Calculated properties

In the lab, Br2Ca (Pnnm) shows a = 6.584, b = 6.871, c = 4.342 Å (diffraction, on the paper's own axes). According to B3LYP, CaCl2-type Br₂Ca (Pnnm, #58) has a unit-cell parameter a of 6.910 Å, a unit-cell edge length b of 6.934 Å and a c-axis length of 4.427 Å.
As measured, GeIn2Li2S6 (Cc) has a = 12.165, b = 7.084, c = 12.131 Å (single crystal, 296 K, single-crystal diffraction, on the paper's own axes). At the BLYP level, monoclinic GeIn₂Li₂S₆ (Cc, #9) shows a unit-cell parameter a of 12.685 Å, a unit-cell edge length b of 7.398 Å, a c-axis length of 12.641 Å and a crystallographic angle β of 109.92 °.
According to G0W0@PBE, monoclinic P₂Se₅ (P2₁/c, #14) (cell and ions relaxed in r2SCAN+rVV10) has a theoretical band gap of 2.11 eV.
At the PBE level, Heusler Ru2TiSn (Fm-3m) shows a cell volume per atom of 15.6 Å3/atom.
Measurements on ClLi (Fm-3m) find a C44 of 24.9 GPa (300 K). According to revPBE, rock-salt ClLi (Fm3̄m, #225) has a C33 of 41.5 GPa, a C44 of 23.3 GPa and a C66 of 23.3 GPa.
According to PBE+D3, hexagonal Cs₂O₁₂TeW₃ (P6₃, #173) (remark: of the electrons alone, at long wavelengths) has a refractive index of 2.10 and an optical anisotropy Δn of 0.167.
At the vdW-DF2 level, rock-salt CTh (Fm3̄m, #225) shows a cell volume per atom of 20.5 Å3/atom.
Experiment gives CaO (Fm-3m) a volume of 13.91 Å³/atom (diffraction). According to rev-vdW-DF2, CaO has a cell volume per atom of 13.8 Å3/atom.
When B4Mn3 (Immm) is measured, the formation enthalpy is -236.4 kJ/mol (orthorhombic, 298 K). According to optB86b-vdW, orthorhombic B₄Mn₃ (Immm, #71) has a formation enthalpy of -0.42 eV per atom.
In the lab, Mn15Si26 (I-42d) shows a volume of 12.18 Å³/atom (diffraction). According to r²SCAN, Mn15Si26 (I-42d) has a cell volume per atom of 11.7 Å3/atom.
In the lab, CdS (F-43m) shows a highest zone-centre phonon of 246 cm⁻¹ (film, 4.1 nm, 100 K, in situ resonant Raman). According to optB88-vdW, wurtzite CdS (P63mc) (remark: without LO-TO splitting) has a highest Γ-point phonon frequency of 286 cm⁻¹.
According to revPBE+D3, orthorhombic GaNdO₃ (remark: without LO-TO splitting) has a highest Γ-point phonon frequency of 661 cm⁻¹.